Calculated properties

GW (G0W0 from PBEsol) run on SnGeTiO6 [P312] finished: computed band gap = 4.08 eV
DFT-LDA run on Zr3S5Te [P3m1], at 1.5 GPa finished: density of states within about 0.2 eV of the Fermi level = 0.215 states/eV per atom
DFT (PBEsol) run on ZrRu2Sn [Fm-3m] finished: density of states within about 0.4 eV of the Fermi level = 0.223 states/eV per atom
GW (G0W0 from r²SCAN) run on Cd3HgS2Se2 [Pmm2] finished: computed smallest direct gap = 1.070 eV
hybrid DFT (HSE06) run on CdBeSeTe [Pmm2], +1.5% isotropic strain within the (100) plane finished: lattice constant a = 4.002 Å, lattice constant b = 4.192 Å, lattice constant c = 6.153 Å, density = 5.276 g/cm³, mean distance to the nearest neighbour = 2.455 Å, shortest distance from Te to its first shell of neighbours = 2.487 Å
GFN1-xTB (tight binding) run on 2H-tungsten(IV) selenide, sheared by +5.4% between the [11-20] and [0001] axes finished: computed smallest direct gap = 1.964 eV [measured: WSe2 (P63/mmc): smallest direct gap = 1.69 eV (as the energy of the A exciton, extrapolated to 0 K, by reflectance contrast spectroscopy, on a flake 20 nm thick)]
DFT-LDA run on AlB2-type scandium diboride, uniaxial strain ∥ [0001]: -1.5% finished: lowest optical phonon at the zone centre (negative if imaginary) = 445.3 cm⁻¹
DFT (r2SCAN) run on Sr3GeO5 [P-43m] finished: computed smallest direct gap = 2.834 eV
DFT (PBEsol) run on Ca2LaTaO6 [R-3], at 10 GPa finished: computed smallest direct gap = 4.021 eV
DFT (r2SCAN) run on titanium monoarsenide (TiAs) [P6_3/mmc], uniaxial strain ∥ [11-20]: +1.5% finished: mean transverse strain = -0.406 %
r²SCAN+SOC run on AuV [P4/nmm] finished: net magnetic moment = 0.44 μB per atom
DFT (PBEsol) run on In2AuNi [P-3m1] finished: volume = 19.3 Å³ per atom
hybrid DFT (HSE06) run on MgYScPt2 [I-4m2], +1.5% biaxial strain in the (001) plane (remark: without LO-TO splitting) finished: highest zone-center phonon frequency = 334 cm⁻¹
AM05 run on Ba4N2HI [R-3m], +0.75% uniaxial strain along [0001] finished: energy relative to the unstrained cell = 0.260 meV/atom, uniaxial stress, positive in tension = 0.401 GPa
PET-OMAD-S (machine-learned potential) run on scandium(III) phosphate (ScPO4) [Cmmm] finished: lowest optical phonon at the zone centre (negative if imaginary) = 164.3 cm⁻¹
DFT (r2SCAN) run on Li4HF3 [Pm-3m], +1.5% shear strain between [110] and [001] finished: lowest optical phonon at the zone centre (negative if imaginary) = 245.2 cm⁻¹, mean electronic relative permittivity = 2.226, long-wavelength refractive index (mean over directions) = 1.492
EAM (force field) run on MoTa5 [Cmmm] (remark: without LO-TO splitting) finished: highest zone-center phonon frequency = 194 cm⁻¹
MACE-MPA-0 (machine-learned potential) run on CuRuZrSc [P4mm] finished: volume = 17.3 Å³ per atom
MACE-MPA-0 (machine-learned potential) run on Al2Ag2SSe3 [C2] finished: volume = 24.5 Å³ per atom
hybrid DFT (HSE06) run on Ta2AlLaO8 [Cmmm] finished: density = 7.297 g/cm³, mean distance to the nearest neighbour = 1.971 Å, lattice constant a = 6.534 Å, lattice constant b = 7.161 Å, lattice constant c = 6.379 Å, mean distance from the La site to its 6 nearest neighbours = 2.340 Å
HSE06+D3(BJ) run on ZrVBr6 [P-31m], at 4.5 GPa finished: computed band gap = 2.12 eV
r²SCAN-L run on Ir3Rb2CsSe6 [Cm] finished: computed band gap = 1.18 eV
SevenNet-0 (machine-learned potential) run on LaYO2H2 [P-4m2], 1 + 1 superlattice finished: shear modulus (Hill average) = 53.52 GPa, Young's modulus (Hill average) = 139.9 GPa, Poisson's ratio (Hill average) = 0.308, longitudinal speed of sound in a polycrystal = 6.037 km/s, transverse speed of sound in a polycrystal = 3.183 km/s, elastic Debye temperature = 442.6 K
HSEsol run on MgAgPdPt [Pmmm] finished: density of states within about 0.2 eV of the Fermi level = 0.304 states/eV per atom, mean Fermi velocity = 8.290 10⁵ m/s
Stillinger-Weber (force field) run on Zn4Cd2Te5Se [Cm] finished: bulk modulus = 53 GPa
PET-MAD-S 1.6 (machine-learned potential) run on SnLaKF6 [P3] (remark: without LO-TO splitting) finished: highest zone-center phonon frequency = 391 cm⁻¹
DFT (r2SCAN) run on ordered W0.375Mo0.625 [P4mm] finished: resistivity from phonons at 300 K (in the basal plane) = 5.987 μΩ cm, resistivity from phonons at 300 K (along c) = 7.650 μΩ cm, electron-phonon coupling constant λ = 0.346, electrons' mean free path at 300 K = 13.50 nm
HSE06+D3(BJ) run on PbZrHf2Se8 [P3m1] finished: computed smallest direct gap = 0.992 eV
SCAN run on NaTaN2 [R-3m], at 2.5 GPa finished: computed band gap = 1.52 eV
AM05 run on Ni2Sc2Ge [Immm] finished: density of states within about 0.2 eV of the Fermi level = 0.788 states/eV per atom
OFR2 run on hafnium(IV) silicate (HfSiO4) [I4_1/amd], +1% isotropic strain within the (100) plane finished: computed band gap = 5.42 eV [measured: unstrained HfSiO4 (amorphous): band gap = 6.0 eV]
DFT (PBEsol) run on Zn2CdMg2Se5 [I-4m2] finished: hole mass (harmonic mean over directions) = 0.347 m_e, shear modulus (Hill average) = 19.14 GPa, Young's modulus (Hill average) = 51.41 GPa, elastic constant C11 = 86.57 GPa, elastic constant C12 = 29.40 GPa